## Ca3Pd2H7 (I4/mmm)
r²SCAN+rVV10 results
heat of formation: -0.62 eV/atom

## PbLi₂O₃ (#15)
DFT-HSE06 results
calculated smallest direct gap: 2.48 eV

## ordered Ba₀.₅Sr₀.₅TiO₃ (#8)
r²SCAN+rVV10 results
heat of formation: -3.51 eV/atom

## tetragonal BiOBr (#129)
HSE06+D3 results
magnetization M: 0.00 Bohr magnetons per atom

## GaInBeF₄ (#62)
DFT-r2SCAN results
calculated Kane energy at the minimum direct band gap: 0.06 eV

## anti-La2O3-type Mg₃N₂
DFT-HSE06 results
calculated electronic band gap: 2.84 eV
experiment: Mg3N2 (anti-bixbyite, Ia-3): band gap = 2.8 eV

## YAl3C3 (P63/mmc)
DFT-HSE06 results
calculated electronic band gap: 0.60 eV

## Pa2Ni (I4/mcm)
DFT-r2SCAN results
mean atomic volume: 20.3 A^3/atom

## PtIrMg₂ (#225)
DFT-PBEsol results
heat of formation: -0.51 eV/atom

## AlB2-type YB₂
DFT-PBEsol results
magnetization M: 0.00 Bohr magnetons per atom

## AlCl₃ (#12)
rev-vdW-DF2 results
mean atomic volume: 22.2 A^3/atom
experiment: volume = 22.09 Å³/atom (diffraction)

## Sr2AtBrF2 (P4mm)
r²SCAN+rVV10 results
ρ: 5.61 g/cm³
energy relative to competing phases: 12 meV/atom